First-principles data

| formula | symmetry | system | expt. | theory | electron affinity [eV] |
|---|---|---|---|---|---|
| (0001)-oriented epsilon-InSe surface | - | terminated by Se over In, from the bulk band edges | InSe (layered, R3m): electron affinity 4.45 eV (few layers) | r²SCAN+rVV10 | 4.7 |
| lead cobalt tungstate(10-1) | C2/m | top layer 2 O, then O, from the bulk band edges | - | r²SCAN+U | 3.6 |
| Nb$_2$Se$_9$ (niobium selenide) | P$\bar{1}$ | (1$\bar{1}$0) surface, terminated by Se over Se and Se, from the bulk band edges | - | r²SCAN+rVV10 | 4.0 |
| (100)-oriented CuAu-ordered GaSb$_{0.5}$As$_{0.5}$ surface | - | terminated by GaAs over GaSb, from the bulk band edges | - | r²SCAN+rVV10 | 4.4 |
| Bi$_3$GaO$_6$ (bismuth gallium oxide) | Cmc2$_1$ | (130) surface, terminated by O over Bi$_2$O, from the bulk band edges | - | HSE06 | 2.3 |
| Ba$_3$Sc$_4$O$_9$ (barium scandium oxide) | R$\bar{3}$ | (02$\bar{2}$7) surface, terminated by Ba (out of Ba$_3$Sc$_4$O$_7$) over O, Ba$_2$Sc$_4$O$_7$ (out of Ba$_3$Sc$_4$O$_7$) and O, from the bulk band edges | - | HSE06 | -0.7 |
| Cd2Ge2As3P | C2 | (100) surface, ending in half a plane of As over CdGe, from the bulk band edges | - | HSE06 | 4.5 |
| (001)-oriented MnSb$_2$Te$_4$ surface | C2/m | terminated by Te over Sb, from the bulk band edges | - | r²SCAN+rVV10 | 3.9 |